Computed values

crystal  case  theory  calculated smallest direct gap [eV]  measured
cubic double perovskite TaBiBa2O6  ε_biax = +1% in the (110) plane, all other strains zero  DFT-PBEsol  2.554  TaBiBa2O6 (R-3): band gap 3.2 eV (film, 40 nm, optical absorption)